Computed values

According to DFT (r2SCAN), a 2D sheet of boron nitride (BN) (space group P-6m2) (N = 4 layers) has a calculated direct gap E_g,dir of 5.074 eV. Measurements on BN (hexagonal (layered), P63/mmc) find a smallest direct gap of 6.42 eV (film, 300 K, photocurrent excitation spectroscopy).

According to HSE06@PBE, a (0001)-oriented surface of alpha-quartz silica (5.5 Å thick film) has a calculated direct gap E_g,dir of 5.391 eV. When bulk SiO2 (P42/mnm) is measured, the optical gap is 8.75 eV (single crystal, 290 K, optical absorption threshold).

At the DFT (PBEsol) level, a (11-20)-oriented surface of GaAlPSb (space group R3m) (8.3 Å thick film) shows a calculated direct gap E_g,dir of 1.165 eV.

According to SCAN, the (11-20) surface of ScGaN2 (space group P3m1) (6.8 Å film) has a calculated direct gap E_g,dir of 2.289 eV.

At the HSE06@PBE level, the (100) surface of MgZnF4 (space group Cmmm) (13.4 Å film) shows a calculated direct gap E_g,dir of 6.680 eV.

At the DFT (PBEsol) level, a (11-20)-oriented surface of SrCa₃O₄ (space group R-3m) (8.6 Å thick film) shows a calculated direct gap E_g,dir of 1.975 eV.

At the DFT-LDA level, BiSbSeTe₂ (space group Pm) (remark: doubtful: the gap is so narrow that the bands may be crossed or inverted) shows a calculated direct gap E_g,dir of 0.101 eV.

At the DFT-LDA level, AlB₂N₃ (space group Cc) shows a calculated direct gap E_g,dir of 3.377 eV.

At the r²SCAN+rVV10 level, a 2D sheet of SnSSe (space group P3m1) (N = 5 layers) shows a calculated direct gap E_g,dir of 1.256 eV.

At the DFT (PBEsol) level, a (11-20)-oriented surface of Al₂NP (space group R3m) (6.9 Å thick film) shows a calculated direct gap E_g,dir of 1.339 eV.

According to DFT-LDA, a (11-20)-oriented surface of InGaNSb (space group R3m) (7.8 Å thick film) (remark: doubtful: the gap is so narrow that the bands may be crossed or inverted) has a calculated direct gap E_g,dir of 0.322 eV.

At the PW91 level, the (111) surface of C (space group Fd-3m) (8.2 Å film, hydrogen-capped) shows a calculated direct gap E_g,dir of 2.852 eV. In experiments on bulk C (diamond, Fd-3m), the smallest direct gap is 7.3 eV (Γ25'v to Γ15c).

At the DFT-LDA level, a (10-10)-oriented surface of NiAs-type magnesium telluride (7.2 Å thick film) shows a calculated direct gap E_g,dir of 1.720 eV. Experimentally, bulk MgTe (F-43m) has a band gap of 3.5 eV (quoted in the Experimental column of Table 1).

According to HSE06@PBE, a (1 1 0)-oriented surface of InAlN₂ (space group I-42d) (5.0 Å thick film) has a calculated direct gap E_g,dir of 1.837 eV. Experimentally, Al0.5In0.5N (alloy, wurtzite, P63mc) has an optical gap of 2.56 eV (film, sputtered on sapphire, degenerate n-type 10^20-10^21 cm-3, Burstein-Moss shifted).

At the DFT-LDA level, Zn₂SSe (space group R3m) shows a calculated direct gap E_g,dir of 1.581 eV.

According to revTPSS, SiGe (space group P-3m1) (remark: doubtful: the gap is so narrow that the bands may be crossed or inverted) has a calculated direct gap E_g,dir of 0.083 eV.

At the HSEsol level, a (1 0 0)-oriented surface of tantalum arsenide (TaAs) (space group I4₁md) (3.4 Å thick film) shows a calculated direct gap E_g,dir of 0.466 eV.

At the hybrid DFT (HSE06) level, a (10-10)-oriented surface of lithium chloride (LiCl) (space group P6₃mc) (10.2 Å thick film) shows a calculated direct gap E_g,dir of 7.054 eV. In experiments on bulk LiCl (Fm-3m), the band gap is 9.33 eV.

According to DFT (PBEsol), a (1 1 0)-oriented surface of zinc-blende ZnS (17.0 Å thick film) has a calculated direct gap E_g,dir of 2.268 eV. As measured, bulk ZnS (cubic, F-43m) has a band gap of 3.67 eV (298 K).

According to hybrid DFT (HSE06), a (1 0 0)-oriented surface of gallium(III) sulfide (Ga₂S₃) (space group Imm2) (12.6 Å thick film) has a calculated direct gap E_g,dir of 3.090 eV. Experimentally, bulk Ga2S3 (monoclinic, Cc) has a band gap of 3.05 eV (single crystal, 300 K, thermoreflectance).

At the DFT (PBEsol) level, a (0 0 1)-oriented surface of zirconium titanate (ZrTiO₄) (space group P2/c) (5.1 Å thick film) shows a calculated direct gap E_g,dir of 2.666 eV. Measurements on bulk ZrTiO4 (alloy, Pbcn) find a band gap of 3.65 eV (diffuse reflectance at room temperature).

At the optB88-vdW level, a 2D sheet of WMoSe₄ (space group Pmma) (layer number N = 1) shows a calculated direct gap E_g,dir of 1.586 eV. Experiment gives bulk WMoSe4 (alloy, P63/mmc) a smallest direct gap of 1.56 eV (optical absorption at room temperature).

At the hybrid DFT (HSE06) level, a (1 0 0)-oriented surface of K₄NaCl₅ (space group C2/m) (12.8 Å thick film) shows a calculated direct gap E_g,dir of 4.720 eV.

At the HSE06@PBE level, a sheet of γ-GaSe (space group R3m) (3 layers) shows a calculated direct gap E_g,dir of 2.121 eV. When GaSe (R3m) is measured, the band gap is 3.5 eV (film, doped, 1 layer, 77 K, Scanning tunnelling spectroscopy).

According to HSE06@PBE, a (1 0 0)-oriented surface of CsRbO₂ (space group Imm2) (6.3 Å thick film) has a calculated direct gap E_g,dir of 2.149 eV.

According to HSEsol, a (0 1 0)-oriented surface of Pb₃Cd₂Se₅ (space group C2/m) (12.0 Å thick film) has a calculated direct gap E_g,dir of 1.726 eV.

At the HSEsol level, a 2D sheet of Bi₂OS₂ (space group P4/nmm) (N = 2 layers) shows a calculated direct gap E_g,dir of 0.905 eV. In experiments on Bi2OS2 (P4/nmm), the optical gap is 0.99 eV (from a Tauc plot that assumes a direct transition, at an unstated temperature, by diffuse reflectance, on a powder).

According to HSE06@PBE, a film with its surfaces parallel to the (100) planes of Ga₂PAs (~8 Å slab cut parallel to {11-20} of the hexagonal parent structure, with N occupying the outermost As sites) has a calculated direct gap E_g,dir of 2.118 eV.

According to hybrid DFT (HSE06), a (10-10)-oriented surface of ScAlN₂ (space group R-3m) (3.5 Å thick film) has a calculated direct gap E_g,dir of 2.712 eV.

According to hybrid DFT (HSE06), a (11-20)-oriented surface of InGaAs₂ (space group P3m1) (6.2 Å thick film) has a calculated direct gap E_g,dir of 1.944 eV. Experimentally, bulk Ga0.5In0.5As (alloy, F-43m) has a band gap of 0.81 eV.

According to DFT (PBE), Na3Ag2Cl5 (space group R-3m) has a calculated direct gap E_g,dir of 2.647 eV.

At the HSE06+D3(BJ) level, a (1 0 0)-oriented surface of Sc₃Al₂N₅ (space group C2/m) (13.9 Å thick film) shows a calculated direct gap E_g,dir of 2.433 eV.